HSE06 run on B3 K1 Si1 (space group R-3m) finished: computed direct gap Eg^dir = 3.26 eV
r2SCAN run on B2 Cs1 F8 Li1 (space group P-4) finished: computed direct gap Eg^dir = 8.24 eV
r2SCAN+U run on MgCr2O7 (space group C2) finished: computed direct gap Eg^dir = 2.76 eV
HSE06 run on Li1 N2 Nb1 (space group P2/c) finished: computed direct gap Eg^dir = 2.41 eV
HSE06 run on Ba1 F1 Li1 Se1 (space group P4/nmm) finished: computed direct gap Eg^dir = 4.13 eV
HSE06 run on Cl1 Ir1 Te1 (space group P213) finished: computed direct gap Eg^dir = 0.85 eV
HSE06 run on O6 Pb1 Ra2 Te1 (space group R-3) finished: computed direct gap Eg^dir = 4.03 eV
HSE06 run on As1 Mg2 N3 (space group Cc) finished: computed direct gap Eg^dir = 3.58 eV, theoretical density = 3.88 g cm⁻³
HSE06 run on needle-like SrHfSe3 finished: computed direct gap Eg^dir = 0.89 eV
HSE06 run on orthorhombic CaZrO3 finished: computed direct gap Eg^dir = 5.64 eV
PBE run on NiPtCl6 (space group R-3) finished: computed direct gap Eg^dir = 0.60 eV
HSE06 run on Ba1 Ca1 Ge1 (space group Pnma) finished: computed direct gap Eg^dir = 0.67 eV, theoretical density = 4.10 g cm⁻³, decomposition energy (negative if stable) = -41 meV atom⁻¹
r2SCAN run on Ag2P2O7 (space group C2/m) finished: computed direct gap Eg^dir = 0.81 eV
r2SCANh run on Ba1 S5 Sr4 (space group R-3m) finished: computed direct gap Eg^dir = 3.74 eV, theoretical density = 3.77 g cm⁻³, decomposition energy (negative if stable) = 9 meV atom⁻¹
HSE06 run on I3 Nb1 (space group P63/mcm) finished: computed direct gap Eg^dir = 1.21 eV, theoretical density = 4.27 g cm⁻³
HSE06 run on LiCoO2 (space group C2/m) finished: computed direct gap Eg^dir = 1.85 eV
r2SCAN run on CaZn2As2 (space group P-3m1) finished: computed direct gap Eg^dir = 0.87 eV
HSE06 run on Bi1 I1 O1 (space group R-3m) finished: computed direct gap Eg^dir = 2.77 eV [expt.: Bi1 I1 O1 (P4/nmm): smallest direct gap 1.94 eV (298 K, optical absorption)]
HSE06 run on I1 La3 O3 Te1 (space group P4/nmm) finished: computed direct gap Eg^dir = 3.00 eV
HSE06+D3 run on Br1 Cl1 Pt1 (space group Cm) finished: computed direct gap Eg^dir = 2.86 eV, theoretical density = 6.86 g cm⁻³, decomposition energy (negative if stable) = 43 meV atom⁻¹
r2SCAN+U run on UO2 (space group Cmc21) finished: computed direct gap Eg^dir = 1.06 eV [expt.: UO2 (fluorite (cubic), Fm-3m): band gap 2.1 eV (single crystal, spectroscopic ellipsometry)]
HSE06 run on Li2MgHfO4 (space group P2/m) finished: computed direct gap Eg^dir = 5.64 eV
r2SCANh run on Au1 Li5 O4 (space group C2/m) finished: computed direct gap Eg^dir = 3.45 eV, theoretical density = 4.89 g cm⁻³, decomposition energy (negative if stable) = -17 meV atom⁻¹
HSE06 run on Ca2NF (space group R-3m) finished: computed direct gap Eg^dir = 3.10 eV